Computed values

With LDA, we obtain for hafnium replacing tantalum in TaCuGa<sub>2</sub> in P4/mmm, No. 123 (1 of 8 replaced) (remark: doubtful: it includes the strain energy of another functional's geometry) a substitution energy of -0.99 eV. In experiments on Ba2In2O5 (Ima2), the optical gap is 2.94 eV (at an unstated temperature, by diffuse reflectance spectroscopy, on a polycrystal). Calculations on barium indate in P4/mmm, No. 123 with PBEsol yield a computed largest energy gap near the Fermi level of 0.262 eV and a computed occupied-unoccupied gap of 0.262 eV. Calculations on magnesium replacing indium (site 3 of 3) in AgIn<sub>5</sub> in P4/mmm, No. 123 (1 of 20 replaced) with HSE06 yield a substitution energy of -0.38 eV. With r²SCAN+rVV10, we obtain for a sheet of α-SnSe in Pnma (1 layer) a cleaving energy of 0.50 J/m². Calculations on bromine replacing fluorine in Rb<sub>2</sub>CaZnF<sub>6</sub> in Fm-3m, No. 225 (1 of 24 replaced) with LDA (remark: doubtful: it includes the strain energy of another functional's geometry) yield a substitution energy of 3.83 eV. With SevenNet-l3i5 (machine-learned potential), we obtain for Zn2Hg2S3Se in Pm an incompressibility of 54 GPa. With PBEsol, we obtain for a neutral selenium antisite on the sulfur site (site 1 of 3) in Mg<sub>2</sub>Zn<sub>2</sub>S<sub>3</sub>Se in Pm, No. 6 (32-atom cell, μ<sub>i</sub> = μ<sub>i</sub>(pure element)) an energy of formation of 0.31 eV. Calculations on a neutral Al vacancy (site 1 of 4) in TiAg2Al9 in P4/mmm (48-atom cell) with r²SCAN yield an electronic density of states near the Fermi level (within about 0.4 eV) of 0.376 states/eV per atom. With r²SCAN, we obtain for the (110) surface of Sr2ZnPAs in Cmc21 (8.2 Å film) an electron affinity of 1.66 eV. With r²SCAN, we obtain for the (110) surface of PtGaGe in F-43m (10.5 Å film) a surface energy per unit area of 1.07 J/m². With PBEsol, we obtain for Ba<sub>2</sub>SrCl<sub>6</sub> in Immm, No. 71 a lowest optical phonon frequency at Γ (imaginary shown as negative) of 60.26 cm-1. Calculations on La<sub>2</sub>AsSe(110) in P4/mmm, No. 123 (12.1 Å slab) with PET-MAD-S 1.6 (machine-learned potential) yield a surface energy per unit area of 0.62 J/m². With PET-OMAD-S+D3(BJ) (machine-learned potential), we obtain for silicon replacing tellurium in tetradymite-type Sb<sub>2</sub>SeTe<sub>2</sub> (1 of 14 replaced) a substitution energy of 1.22 eV. With HSE06, we obtain for Nb3Ru4Ga in R-3m an incompressibility of 262 GPa. Calculations on Mo substituting for Ta in Na2TaBiO6 in R3 (25% Mo) with r²SCAN yield a cell parameter a of 5.581 Å, a c-axis lattice parameter of 13.87 Å, a doped-site bond distance d<sub>avg</sub>, averaged over the 6 nearest neighbours of 1.922 Å and an atomic volume change ΔΩ/Ω<sub>0</sub> of 0.759 %. With LDA+SOC, we obtain for TiAu<sub>2</sub>Cu in P4/mmm, No. 123 a computed energy band gap of 0.00 eV. With r²SCAN, we obtain for manganese replacing silver (4-fold site) in Ag<sub>6</sub>SiSO<sub>8</sub> in I4<sub>1</sub>/amd, No. 141 (1 of 12 replaced) (remark: doubtful: the moment doesn't fit the electron count, so bands are partly filled on this k-mesh) a net spin magnetization integrated over the cell of 4.982 Bohr magnetons and a largest atomic spin magnetic moment of 4.349 Bohr magnetons. Calculations on a nanosheet of 1T-palladium diselenide (N = 4 layers) with r²SCAN+rVV10 yield an electronic density of states near the Fermi level (within about 0.2 eV) of 0.378 states/eV per atom. With HISS, we obtain for YbPb(110) in P4/mmm, No. 123 (10.0 Å slab) a computed energy band gap of 0.00 eV. Calculations on Ca<sub>5</sub>MgTe<sub>5</sub>S in Cm, No. 8 with SG4 yield a directionally averaged hole effective mass (harmonic mean) of 0.378 mₑ. Calculations on indium replacing tantalum in Ba<sub>2</sub>LaTaO<sub>6</sub> in R-3, No. 148 (1 of 4 replaced) with HSE06 yield a computed largest energy gap near the Fermi level of 4.656 eV and a computed occupied-unoccupied gap of 0.000 eV. With rev-vdW-DF2, we obtain for oxygen replacing nitrogen (next to 5 Hf and 1 Ti) in Hf<sub>2</sub>TiN<sub>2</sub> in C2/m, No. 12 (1 of 12 replaced) an electronic density of states near the Fermi level (within about 0.4 eV) of 0.448 states/eV per atom. With r²SCAN, we obtain for InNiO<sub>3</sub> in R3c, No. 161 a largest atomic spin magnetic moment of 0.997 Bohr magnetons. With r²SCAN, we obtain for a neutral aluminum monovacancy in Zr<sub>4</sub>GaAl in P4/mcc, No. 124 (24-atom host supercell) an electronic density of states near the Fermi level (within about 0.4 eV) of 0.991 states/eV per atom.